Computed values

## monoclinic Ti4SiSn (C2/m)
PBEsol results
formation energy: -0.45 eV per atom

## Mg2AlNbO6 (Fm-3m)
MACE-MPA-0 (machine-learned potential) results
formation energy: -2.51 eV per atom

## tetragonal CsBe4P3 (P4/mmm)
GAM results
formation energy: 0.11 eV per atom

## Be2Hg4Se5Te (P3m1)
PBEsol results
formation energy: -0.23 eV per atom

## orthorhombic Al3InO4Cl4 (Fmm2)
SevenNet-0+D3(BJ) (machine-learned potential) results
formation energy: -2.23 eV per atom

## Ag2InGaO4 (R-3m), 1 + 1 superlattice
r²SCAN results
formation energy: -1.28 eV per atom

## monoclinic SrSnNb2O8 (C2/m)
HSE06 results
formation energy: -2.54 eV per atom

## PrFeSi (P4/nmm)
PBEsol results
formation energy: -0.65 eV per atom

## monoclinic Cs2RbKCl4 (P2/m)
r2SCAN+D3(BJ) results
formation energy: -2.29 eV per atom

## cubic BaSrSn (F-43m)
HSE06 results
formation energy: -0.67 eV per atom

## rhombohedral IrGe (R-3m)
HSE06 results
remark: doubtful: it includes the strain energy of another functional's geometry
formation energy: -0.16 eV per atom
measured: IrGe (Pnma): formation enthalpy -66.21 kJ/mol (direct synthesis calorimetry)

## ScPd2ZnGa2 (P-3m1)
PET-OMat-S (machine-learned potential) results
formation energy: -0.62 eV per atom

## orthorhombic WRu2VC4 (Pmm2)
LAK results
remark: doubtful: it includes the strain energy of another functional's geometry
formation energy: 0.10 eV per atom

## rhombohedral BaCdO2 (R-3m)
vdW-DF-cx results
formation energy: -2.00 eV per atom

## orthorhombic NbGa (Cmcm)
HSE06 results
formation energy: -0.44 eV per atom

## tetragonal WAl (I4_1/amd)
optB88-vdW results
remark: doubtful: it includes the strain energy of another functional's geometry
formation energy: 0.00 eV per atom

## Rh2PtNiAl4 (R-3m)
MACE-MPA-0 (machine-learned potential) results
formation energy: -0.92 eV per atom

## trigonal Al6P3AsSb2 (P3m1)
LDA results
remark: doubtful: it includes the strain energy of another functional's geometry
formation energy: -0.36 eV per atom

## tetragonal EuFeCoP2 (I-4m2)
rMS-RPBEl results
formation energy: -0.86 eV per atom

## tetragonal Ca2CuZnO4 (P4/mmm)
PBEsol results
formation energy: -1.81 eV per atom

## tetragonal Pd4Zn3Al (I4/mmm)
HSE06 results
formation energy: -0.81 eV per atom

## tetragonal InRu2Al3 (P4/mmm)
HSE06 results
formation energy: -0.58 eV per atom

## LaRuIrGa2 (I-4m2)
BLYP results
formation energy: -0.61 eV per atom

## orthorhombic Al2BN2P (Imm2)
LDA results
remark: doubtful: it includes the strain energy of another functional's geometry
formation energy: -1.02 eV per atom

## tetragonal CuAlCl4 (cuprous aluminum chloride) (I-4)
rVV10 results
remark: doubtful: it relaxed to a cell whose proportions differ from the given one's by over 8%
formation energy: -1.36 eV per atom

## trigonal K3F2Cl (P-3m1)
r²SCAN results
formation energy: -2.67 eV per atom

## trigonal HfMn2O6 (P-31m)
r2SCAN+rVV10 results
remark: not the ground state
formation energy: -2.68 eV per atom

## W4MoAl (P4/mmm)
OFR2 results
formation energy: 0.10 eV per atom

## PdPtSi2 (Pmc21)
AM05 results
formation energy: -0.70 eV per atom

## orthorhombic Ca2Rh3 (Immm)
PBEsol results
formation energy: -0.26 eV per atom

## rhombohedral Cs4BeBi2 (R-3m)
LAK results
remark: doubtful: it includes the strain energy of another functional's geometry
formation energy: -0.35 eV per atom

## tetragonal NaGaSe2 (I-42d)
r²SCAN results
formation energy: -1.02 eV per atom